Calculated properties

Within HISS, GeSe2 (space group Pbcn) (remark: doubtful) is found to have a theoretical band gap of 0.26 eV. As measured, GeSe2 (P21/c) has a band gap of 2.74 eV (at an unstated temperature).